DFT results

1. Al3PAsSb (space group Imm2), lattice fixed to that of Ga3PAsSb: PBE+D3 calculated E_gap 1.18 eV
2. Cu4ScGa3O8 (space group P-3m1): SevenNet-l3i5 (machine-learned potential) elastic stiffness constant C44 27.21 GPa, Hill-averaged Poisson ratio 0.349, longitudinal sound velocity v_l (polycrystalline) 6.239 km s⁻¹, transverse elastic wave velocity in the polycrystal 3.007 km s⁻¹, Debye temperature from elastic constants 442.4 K
3. CuMgCl4, atomically thin sheet: SevenNet-0 (machine-learned potential) (remark: without LO-TO splitting) maximum zone-center phonon frequency (no LO-TO splitting) 268 cm⁻¹
4. EuSiN2 (space group P3m1): PET-OMat-S (machine-learned potential) formation energy per atom -0.67 eV/atom
5. Pt3TiSSe7 (space group Pm): PBE density of electronic states g(E) within roughly 0.4 eV on either side of the Fermi level 0.221 states/eV per atom
6. Al6CoRhRu4 (space group P4mm), (001) plane strained biaxially by +0.75%: PBEsol ε_zz (z normal to the (001) plane) -0.585 %
7. Sc2In (space group P63/mmc): WC density of electronic states g(E) within roughly 0.2 eV on either side of the Fermi level 1.472 states/eV per atom
8. cubic strontium zirconate: PBEsol B_0 165 GPa [measured: SrZrO3 (Pnma): bulk modulus 157 GPa (powder, quoted from McKnight et al. and Knight and Bull)]
9. GaInSSe, atomically thin sheet, uniaxially strained by +2% along a shortest lattice vector: optB86b-vdW (remark: doubtful) electron affinity 4.88 eV
10. Nb2Si (space group P-3m1): PBEsol formation energy per atom -0.09 eV/atom
11. Ni4Si3Ge (space group Pm), +1% uniaxial strain along [100]: PBE (remark: doubtful: the k-mesh, or the interpolation on it, may be too coarse) density of electronic states g(E) within roughly 0.2 eV on either side of the Fermi level 0.271 states/eV per atom
12. HgCd2S2Se (space group P3m1): PBE (remark: doubtful: the gap is so narrow that the bands may be inverted) hole conductivity effective mass (directional harmonic mean) 0.090 mₑ
13. portlandite CaH2O2, (0001) plane strained biaxially by +1.5%: PBE+D3(BJ) calculated E_gap 4.19 eV
14. WMo3Te8 (space group Pmm2): r2SCAN calculated lowest direct bandgap 1.001 eV
15. TiZrCa2O6 (space group P4mm): SevenNet-0 (machine-learned potential) (remark: doubtful: it relaxed to a cell whose proportions differ from the given one's by over 8%) lowest zone-center optical phonon frequency (negative if imaginary) 89.85 cm⁻¹
16. SnPtS3Se (space group P3m1), +1.6% biaxial strain in the (0001) plane: optB88-vdW strain energy 5.799 meV per atom, average in-plane stress (tensile positive) 2.553 GPa
17. MnCoAgGe (space group F-43m): PBEsol formation energy per atom 0.22 eV/atom
18. NiFe2 (space group I4/mmm), (001) plane strained biaxially by +1.6%: PBE lattice parameter a 2.529 Å, cell parameter along the c axis 10.92 Å, density ρ 8.101 g/cm^3, average nearest-neighbor distance ⟨d_NN⟩ 2.520 Å, minimum first-shell coordination distance d_min of Fe 2.520 Å, longest Fe–X distance (X = first-shell neighbor) 2.616 Å
19. rock-salt hafnium monoboride (space group Fm-3m): r2SCAN density ρ 11.20 g/cm^3, average nearest-neighbor distance ⟨d_NN⟩ 2.412 Å, lattice parameter a 4.824 Å, ⟨d⟩ from the B site to its 6 NNs 2.412 Å [measured: density 12.8 g/cm³ (cubic B1, theoretical, from lattice), a = 4.62 Å (NaCl type (B1), phase has wide homogeneity range, X-ray diffraction)]
20. ordered W0.5Mo0.5N (space group Pmma), uniaxial strain ε = +3% along [010]: r2SCAN lattice parameter a 5.693 Å, b-axis lattice constant 2.933 Å, cell parameter along the c axis 4.894 Å, density ρ 12.51 g/cm^3, average nearest-neighbor distance ⟨d_NN⟩ 2.178 Å, minimum first-shell coordination distance d_min of Mo 2.201 Å
21. CdCl2, sheet: MACE-MPA-0+D3(BJ) (machine-learned potential) mean in-plane stiffness (2D Young's modulus) 22.39 N/m
22. PX-phase lead titanate: PBE lattice parameter a 12.70 Å, cell parameter along the c axis 3.794 Å, density ρ 6.584 g/cm^3, average nearest-neighbor distance ⟨d_NN⟩ 1.928 Å, minimum first-shell coordination distance d_min of Ti 1.777 Å, longest Ti–X distance (X = first-shell neighbor) 1.963 Å [measured: a = 12.385, c = 3.82 Å (293 K, synchrotron powder diffraction); PbTiO3 (P4mm): density 7.9 g/cm³ (single crystal)]
23. ordered CdS0.5Se0.5 (space group Pmn2_1): Stillinger-Weber (force field) cell volume per atom 26.2 Å³/atom
24. ceria (CeO2): PBE ε(0) 31.4 [measured: static permittivity 26 (cubic)]